| Formula | Symmetry | Case | Functional | Remark | Result | expt. |
|---|---|---|---|---|---|---|
| cubic Ni₂AgSn intermetallic | F4̄3m | - | RPBE | - | lowest ω_opt(Γ) (< 0 if imaginary) 137.5 1/cm | - |
| orthorhombic SnO (tin monoxide) | Pmn2₁ | -3% biaxial (010) strain at constant perpendicular cell length | LAK | - | direction-averaged hole mass mh (harmonic mean) 0.972 m_0 | - |
| orthorhombic Zn₃STe₂ | C222 | - | DFT-PBE | - | CBM effective mass 0.10 m_0 | - |
| monoclinic scandium indium nitride ScInN₂ | C2/m | +1.6% strain applied along the [001] axis | SevenNet-l3i5+D3(BJ) (machine-learned potential) | - | strain-induced change in total energy 2.168 meV/atom; uniaxial normal stress (compression negative) 3.608 GPa | - |
| orthorhombic TiSiO₄ (titanium orthosilicate) | Cmmm | - | GW (G₀W₀@PBE) | - | computed energy band gap 2.87 eV | - |
| tetragonal gallium aluminum arsenide GaAl₂As₃ | I4̄m2 | - | PET-OMat-S (machine-learned potential) | - | cell volume per atom 23.6 Å^3/atom | - |
| cubic La₅Ni₃In₂ intermetallic | I2₁3 | - | DFT-PBE | - | lattice parameter a 10.11 Å | - |
| W2S3Se | P-3m1 | P-3m1 order with 20% unlike pairs | SevenNet-l3i5 (machine-learned potential) | doubtful: it includes the strain energy of another functional's geometry | ΔHf -0.75 eV atom⁻¹ | - |
| orthorhombic Mo₂S₃Te | Imm2 | +1.6% strain applied along the [100] axis | PBE+D3(BJ) | - | computed energy band gap 0.38 eV | - |
| CuPt-type InAlP₂ | - | biaxial ε∥ = -2.4%, (0001) plane | HSE06@PBE | - | computed direct band gap 2.368 eV | Al0.5In0.5P (alloy, F-43m): smallest direct gap = 2.69 eV (film, 5 K) |
| orthorhombic VOCl (vanadium(III) oxychloride) | Pmmn | +2.25% biaxial (001) strain at constant perpendicular cell length | r²SCAN+rVV10 | - | computed energy band gap 0.25 eV | unstrained VOCl (Pmmn): band gap = 2.1 eV |
| Al₄Se₃S | - | nanosheet | DFT-PBE | doubtful | direction-averaged hole mass mh (harmonic mean) 2.511 m_0 | - |
| trigonal indium gallium nitride InGaN₂ | P3m1 | - | HSEsol | - | computed energy band gap 1.21 eV | In0.5Ga0.5N (alloy, wurtzite, P63mc): band gap = 1.75 eV (film, 295 K, optical absorption) |
| Ga2Te3 | - | sheet, on the lattice of In2Te3 | DFT-PBE | - | electronic DOS in a window of about ±0.2 eV centered on the Fermi energy 0.705 states/eV per atom | - |
| orthorhombic GaAlNP | Pmm2 | biaxial ε∥ = +1%, (001) plane | DFT-PBE | - | lattice parameter a 3.545 Å; b-axis lattice constant 3.609 Å; lattice constant c 4.895 Å; mass density 3.757 g/cm3; mean nearest-neighbour (NN) spacing 2.091 Å; shortest P nearest-neighbour distance 2.296 Å | - |
| orthorhombic IrPtCu₂Al₈ intermetallic | C222 | - | MACE-MPA-0 (machine-learned potential) | - | ΔHf -0.47 eV atom⁻¹ | - |